DFT results

formula & space group & functional & result & measured \\
\hline
rhombohedral ZnMnO$_{3}$ & R3c & HSE & computed lowest direct bandgap 2.24 eV & - \\
rhombohedral TlHg$_{3}$Cd$_{3}$SnAs$_{3}$Se$_{12}$ & R3 & HSE & computed lowest direct bandgap 2.50 eV & - \\
monoclinic Zn$_{2}$Be$_{11}$S$_{12}$ & C2/c & HSE & computed lowest direct bandgap 1.30 eV & - \\
monoclinic SrLaTiN$_{3}$ & C2/c & HSE & computed lowest direct bandgap 2.93 eV & - \\
orthorhombic Pb$_{2}$Ga$_{4}$SiO$_{10}$ & Fdd2 & HSE & computed lowest direct bandgap 5.27 eV; bandgap calculated with spin–orbit coupling (SOC) 4.94 eV & - \\
hexagonal Al$_{3}$SiS$_{6}$ & P$\bar{6}$ & HSE & computed lowest direct bandgap 2.94 eV & - \\
monoclinic LaBiO$_{4}$ & C2/c & HSE & computed lowest direct bandgap 2.47 eV & - \\
monoclinic CsScIBr$_{3}$ & P2$_{1}$/c & HSE & computed lowest direct bandgap 4.18 eV; bandgap calculated with spin–orbit coupling (SOC) 4.00 eV; ρ 3.43 g/cm3; formation energy ΔE$_{cp}$ relative to the most competing phases 21 meV/atom & - \\
Mg3Zn9As8 & I212121 & HSE & computed lowest direct bandgap 1.31 eV & - \\
tetragonal K$_{4}$PbGe$_{3}$ & P$\bar{4}$b2 & HSE & computed lowest direct bandgap 1.32 eV & - \\
orthorhombic Sr$_{3}$PdO$_{4}$ & Pnma & HSE & computed lowest direct bandgap 3.55 eV; bandgap calculated with spin–orbit coupling (SOC) 3.50 eV & - \\
triclinic SbAs$_{9}$Cl$_{26}$ & P$\bar{1}$ & HSE & computed lowest direct bandgap 2.19 eV & - \\
orthorhombic BaLaThCu$_{3}$Sb$_{4}$ & I2$_{1}$2$_{1}$2$_{1}$ & HSE & computed lowest direct bandgap 0.41 eV & - \\
Ge3SiTe6 & P1 & HSE & computed lowest direct bandgap 1.80 eV & - \\
YIrH6 & R-3m & HSE & computed lowest direct bandgap 3.04 eV & - \\
rhombohedral Li$_{2}$TaNbO$_{6}$ & R3 & HSE & computed lowest direct bandgap 5.22 eV; bandgap calculated with spin–orbit coupling (SOC) 5.10 eV; ρ 6.06 g/cm3; formation energy ΔE$_{cp}$ relative to the most competing phases 2 meV/atom & - \\
orthorhombic (SF$_{3}$)(BF$_{4}$) & P2$_{1}$2$_{1}$2$_{1}$ & HSE & computed lowest direct bandgap 7.76 eV & - \\
NiPdRh2O6 & R3 & r²SCAN+U & computed lowest direct bandgap 1.12 eV & - \\
triclinic LiAg$_{2}$SbSeS$_{3}$ & P1 & HSE & computed lowest direct bandgap 1.67 eV & - \\
trigonal SrB$_{2}$O$_{3}$F$_{2}$ & P31m & HSE & computed lowest direct bandgap 9.28 eV & - \\
CdZn3(CN2)4 & C2 & HSE & computed lowest direct bandgap 4.80 eV & - \\
monoclinic SiP$_{4}$SeCl$_{2}$ & P2$_{1}$/c & HSE & computed lowest direct bandgap 1.50 eV; bandgap calculated with spin–orbit coupling (SOC) 1.50 eV & - \\
Ta2O5 & Pmmn & HSE & computed lowest direct bandgap 4.58 eV; ρ 7.61 g/cm3; formation energy ΔE$_{cp}$ relative to the most competing phases -114 meV/atom & Ta2O5 (Amm2): band gap 4.0 eV (powder, diffuse reflectance); Ta2O5 (phase not stated): density 8.2 g/cm³ (printed as specific gravity) \\
RuO4 & C2/c & HSE & computed lowest direct bandgap 3.57 eV & - \\